CaMg$_2$Sb$_2$ (P$\bar{3}$m1), +2.4% [1$\bar{1}$00] uniaxial strain by MACE-MPA-0+D3(BJ) (machine-learned potential) -> atomic volume 28 Å³/atom; vs measured: unstrained CaMg2Sb2 (P-3m1): volume 28.51 Å³/atom (diffraction)
Cd$_2$Cl$_6$Zn (P$\bar{3}$m1), +4.5% [11$\bar{2}$0] uniaxial strain by GGA-PBE -> electron effective mass 0.72 m0
AlAsInP (R3m), (10$\bar{1}$0)-plane biaxial strain: -1% by GGA-PBEsol -> out-of-plane strain normal to (10$\bar{1}$0) 0.757 %
zinc(II) oxide (ZnO) (P4$_2$/mnm), -0.75% [100] uniaxial strain by PET-OMat-S (machine-learned potential) (remark: without LO-TO splitting) -> highest-frequency Γ mode without LO–TO splitting 553 cm⁻¹; vs measured: unstrained ZnO (P63mc): highest zone-centre phonon 551.7 cm⁻¹ (single crystal, 10 K, inelastic neutron scattering)
HfMoSi$_4$ (Cmme) by GGA-PBE -> atomic volume 15 Å³/atom
WC-type niobium mononitride, -1% [0001] uniaxial strain by GGA-PBEsol -> a-axis length 2.935 angstrom, c 2.822 angstrom, density ρ 8.433 g/cm3, mean nearest-neighbor separation 2.205 angstrom, shortest bond length from N to its first coordination sphere 2.205 angstrom, maximum first-shell bond length around nitrogen 2.205 angstrom; vs measured: unstrained NbN (P-6m2): a = 2.94, c = 2.79 Å (diffraction); unstrained NbN (fcc, Fm-3m): density 8.4 g/cm³ (298 K)
zinc-blende aluminium nitride, (001)-plane biaxial strain: -0.8% by GGA-PBE (remark: without LO-TO splitting) -> highest-frequency Γ mode without LO–TO splitting 648 cm⁻¹; vs measured: AlN (F-43m): highest zone-centre phonon 646 cm⁻¹ (film, infrared spectroscopic ellipsometry)
C (Fd-3m), -0.75% biaxial strain in the (111) plane by non-SCC DFTB (tight binding) -> atomic volume 6 Å³/atom; vs measured: unstrained C (Fd-3m): volume 5.67 Å³/atom (diffraction)
lithium calcium hexafluoroaluminate (LiCAF), (0001)-plane biaxial strain: -1.5% by PET-OMat-S (machine-learned potential) -> strain energy 1.838 meV per atom, half-trace of the in-plane stress tensor (compression negative) -1.662 GPa
AsCd (Pbca), (001)-plane biaxial strain: +1.6% by GGA-PBEsol (remark: doubtful: the gap is so narrow that the bands may be crossed or inverted) -> computed E$_g$ (direct) 0.286 eV
H$_2$MgO$_5$Se (C2/c), at the lattice parameters of MgH$_2$SO$_5$ by GGA-PBEsol (remark: without LO-TO splitting) -> highest-frequency Γ mode without LO–TO splitting 2983 cm⁻¹
AgIrW$_2$ (Pmm2), at 3 GPa by optB86b-vdW -> D(E) averaged from about 0.2 eV below to about 0.2 eV above E$_F$ 0.652 states/eV per atom, average v$_F$ 3.978 10⁵ m/s
cubic perovskite yttrium monoaluminate by GGA-PBE (remark: without LO-TO splitting) -> highest-frequency Γ mode without LO–TO splitting 753 cm⁻¹
WNb (Cmmm), on the lattice of TaNb by GGA-PBEsol -> mean nearest-neighbor separation 2.836 angstrom, mean bond length between the W site and its 8 nearest neighbours 2.839 angstrom
Al$_8$C$_3$Si$_3$ (Cm), (001)-plane biaxial strain: +1% by GGA-PBEsol -> a-axis length 19.35 angstrom, cell length b 3.514 angstrom, c 6.206 angstrom, density ρ 2.650 g/cm3, mean nearest-neighbor separation 2.121 angstrom, shortest bond length from Si to its first coordination sphere 2.433 angstrom
C$_5$HfTi$_3$W (R3m) by GGA-PBE -> D(E) averaged from about 0.2 eV below to about 0.2 eV above E$_F$ 0.233 states/eV per atom
Ga3As2Sb (Imm2), -2% biaxial strain in the (100) plane by MACE-MPA-0+D3(BJ) (machine-learned potential) -> atomic volume 24 Å³/atom
Al$_2$N$_6$Sc$_3$Y (P3m1), ordering with P3m1 symmetry, 8% of pairs unlike by PW91 (remark: doubtful: it includes the strain energy of another functional's geometry) -> energy measured from that of the P3m1 ordering with an unlike-pair fraction of 17% 2.329 meV per atom
AlBGa$_2$N$_4$ (Cm) by GGA-PBE -> electron effective mass 0.31 m0
BiAlPAs (Pmm2) by GGA-PBEsol -> average v$_F$ 5.525 10⁵ m/s
In3Na5O4 (Pmm2), -1% uniaxial strain along [010] by r2SCAN+D3(BJ) -> D(E) averaged from about 0.4 eV below to about 0.4 eV above E$_F$ 0.113 states/eV per atom
AgBiNCl (R3m) by DFT-LDA -> heat of formation -0.1 eV atom⁻¹
AlN$_4$Y$_3$ (Cmmm) by HSE06@PBE -> computed bandgap energy 1.6 eV
Ag$_3$H$_4$LiNi$_2$ (Amm2) by GGA-PBEsol -> density ρ 7.729 g/cm3, mean nearest-neighbor separation 1.783 angstrom, a-axis length 4.317 angstrom, cell length b 4.314 angstrom, c 10.43 angstrom, mean bond length between the Ni site and its 2 nearest neighbours 1.584 angstrom